DFT results

Formula; Space group; System; Functional; Result; measured
monoclinic TaW₂CN₂; Cm; -; DFT (PBE); "lattice constant a 7.626 angstrom; lattice constant b 2.923 angstrom; lattice parameter c 5.825 angstrom; cell angle beta (conventional cell) 102.0 degrees"; -
cubic thallium fluorosilicate; Fm-3m; -; DFT (PBEsol); lattice constant a 8.427 angstrom; a = 8.475 Å (single crystal, 100 K, single-crystal X-ray diffraction)
hcp elemental magnesium; P6₃/mmc; -; DFT (PBEsol); "lattice constant a 3.180 angstrom; lattice parameter c 5.138 angstrom"; a = 3.209, c = 5.211 Å (hcp)
monoclinic ordered Sn₀.₃Ge₀.₃Si₀.₄; Cm; -; DFT (PBEsol); "lattice constant a 7.149 angstrom; lattice constant b 4.128 angstrom; lattice parameter c 17.07 angstrom"; -
rhombohedral cadmium zirconate; R32; -; DFT (PBEsol); "lattice constant a 5.582 angstrom; lattice parameter c 14.70 angstrom; calculated density 6.321 g cm⁻³; mean NN distance 2.121 angstrom; average distance from Zr to its 6 nearest neighbors 2.112 angstrom"; -
CdHgSSe; P3m1; I substituting for Se, 1 in 9; DFT (PBEsol); "lattice constant a 4.270 angstrom; lattice parameter c 6.951 angstrom; average bond length at the dopant site (4 nearest neighbors) 2.998 angstrom; relative change in volume per atom 2.188 %"; -
trigonal Mo₂SSe₂Te; P3m1; -; PBE+D3(BJ); "lattice constant a 3.296 angstrom; lattice parameter c 12.83 angstrom"; -
Fe6PtPd; P4/mmm; Ni substituting for Pt, 1 in 4; DFT (PBE); "lattice constant a 5.282 angstrom; lattice parameter c 3.673 angstrom; average bond length at the dopant site (12 nearest neighbors) 2.570 angstrom; relative change in volume per atom -1.373 %"; -
CoNiAl2; Imm2; -; DFT (PBE); "lattice constant a 4.059 angstrom; lattice constant b 5.772 angstrom; lattice parameter c 12.19 angstrom"; -
tetragonal InGa₅Sc₂N₈; P-42m; -; DFT (PBEsol); "lattice constant a 4.627 angstrom; lattice parameter c 9.364 angstrom"; -
C54-titanium disilicide; -; -; DFT (PBEsol); "lattice constant a 4.768 angstrom; lattice constant b 8.192 angstrom; lattice parameter c 8.508 angstrom"; a = 4.8, b = 8.268, c = 8.552 Å (diffraction, on the paper's own axes)
SnSi4C5; R3m; P substituting for Si (site 3 of 4), 1 in 16; DFT (PBEsol); "lattice constant a 3.169 angstrom; lattice parameter c 39.04 angstrom; average bond length at the dopant site (4 nearest neighbors) 1.848 angstrom; relative change in volume per atom -0.637 %"; -
tetragonal ceric oxide; I4/mmm; N substitutional on O (N_{O}), biaxial ε_∥ = +1.6% on (001), doping level 1/16; DFT (PBE); "lattice constant a 3.925 angstrom; lattice parameter c 5.400 angstrom; average bond length at the dopant site (4 nearest neighbors) 2.402 angstrom; relative change in volume per atom -0.262 %"; -
tetragonal LaRhIn₅; P4/mmm; Hg substitutional on In (Hg_{In}) (12-fold site), 1 of 20 replaced; DFT (r2SCAN); "lattice constant a 4.708 angstrom; lattice parameter c 7.629 angstrom; average bond length at the dopant site (12 nearest neighbors) 3.324 angstrom; relative change in volume per atom -0.249 %"; -
monoclinic Pb₃Sn₂S₅; C2/m; I substitutional on S (I_{S}) (site 2 of 3), 1 of 15 replaced; DFT (PBE); "lattice constant a 14.08 angstrom; lattice constant b 4.241 angstrom; lattice parameter c 10.46 angstrom; average bond length at the dopant site (6 nearest neighbors) 3.287 angstrom; relative change in volume per atom 2.833 %"; -
rhombohedral Sb; R-3m; As substituting for Sb, 3.12% As; DFT (LDA); "lattice constant a 4.285 angstrom; lattice parameter c 11.03 angstrom; average bond length at the dopant site (6 nearest neighbors) 3.026 angstrom; relative change in volume per atom -0.566 %"; -
hexagonal Hf₂N₂S; P6₃/mmc; -; DFT (PBE); "lattice constant a 3.591 angstrom; lattice parameter c 12.79 angstrom; calculated density 9.694 g cm⁻³; mean NN distance 2.256 angstrom; shortest interatomic distance 2.119 angstrom"; -
orthorhombic lithium chloride; Immm; (110) biaxial strain, ε_∥ = +1.6%; DFT (PBEsol); "lattice constant a 3.551 angstrom; lattice constant b 3.636 angstrom; lattice parameter c 5.142 angstrom"; -
monoclinic ordered InSe₀.₇₅S₀.₂₅; Pm; -; r2SCAN+D3(BJ); "lattice constant a 6.901 angstrom; lattice constant b 3.986 angstrom; lattice parameter c 8.684 angstrom; calculated density 5.249 g cm⁻³; mean NN distance 2.600 angstrom; cell angle beta (conventional cell) 105.3 degrees"; -
cubic SrCd; Pm-3m; Ca substitutional on Sr (Ca_{Sr}), 1 of 16 replaced; DFT (r2SCAN); "lattice constant a 4.027 angstrom; average bond length at the dopant site (8 nearest neighbors) 3.415 angstrom; relative change in volume per atom -0.972 %"; -
B2 cobalt monoaluminide; Pm-3m; -; DFT (PBE); "lattice constant a 2.851 angstrom; calculated density 6.156 g cm⁻³; mean NN distance 2.469 angstrom; shortest interatomic distance 2.469 angstrom"; a = 2.854 Å (β), density 6.14 g/cm³ (B2, from lattice parameters)
cubic barium metatitanate; Pm-3m; -; DFT (LDA); lattice constant a 3.939 angstrom; a = 4.01 Å (cubic perovskite)
hexagonal diamond elemental silicon; -; -; DFT (PBE); "lattice constant a 3.855 angstrom; lattice parameter c 6.371 angstrom; calculated density 2.275 g cm⁻³; mean NN distance 2.366 angstrom; minimum interatomic distance excluding H atoms 2.366 angstrom"; "a = 3.8, c = 6.28 Å (Si(IV), hexagonal hP4, 293 K, metastable phase); Si (diamond type, Fd-3m): density 2.33 g/cm³"
NaCl-type stannous selenide; -; Al substitutional on Sn (Al_{Sn}), 1 of 16 replaced; DFT (PBEsol); "lattice constant a 5.919 angstrom; average bond length at the dopant site (6 nearest neighbors) 2.738 angstrom; relative change in volume per atom -1.364 %"; -